Computed values

Formula & Symmetry & Theory & Remark & Formation energy from the elements [eV/atom] & measured \\
\hline
monoclinic Y$_{6}$Sc$_{4}$InGaN$_{12}$ & C2/m & r2SCAN meta-GGA & - & -1.66 & - \\
GaAl4PSb4 & R3m & DFT (PBE) & doubtful: it includes the strain energy of another functional's geometry & -0.21 & - \\
orthorhombic BaPbO$_{3}$ (barium plumbate) & Imma & SevenNet-l3i5 (machine-learned potential) & - & -1.70 & - \\
orthorhombic RuAsP & Pmn2$_{1}$ & MACE-MPA-0 (machine-learned potential) & - & -0.51 & - \\
HfSnSe3Te & P3m1 & rev-vdW-DF2 & doubtful: it includes the strain energy of another functional's geometry & -0.70 & - \\
rhombohedral YInGa$_{2}$Al$_{4}$O$_{12}$ & R3 & AM05 & doubtful: it includes the strain energy of another functional's geometry & -2.47 & - \\
Ir2PtPd2Ni3Si4 & Pm & SevenNet-0 (machine-learned potential) & - & -0.61 & - \\
monoclinic RuNiSi$_{2}$ & P2$_{1}$ & DFT (PBE) & doubtful: it includes the strain energy of another functional's geometry & -0.57 & - \\
rhombohedral Pb$_{4}$SnS$_{5}$ & R-3m & DFT (PBE) & - & -0.51 & - \\
baddeleyite-type hafnium dioxide & - & MACE-MPA-0 (machine-learned potential) & - & -3.73 & formation enthalpy -1145 kJ/mol, or -3.955 eV/atom (298 K, Barin thermochemical tables) \\
orthorhombic TiTaSi$_{2}$ & Immm & r2SCAN meta-GGA & doubtful: it includes the strain energy of another functional's geometry & -0.40 & - \\
InGaSeTe & P3m1 & PBE+D3(BJ) & - & -0.36 & - \\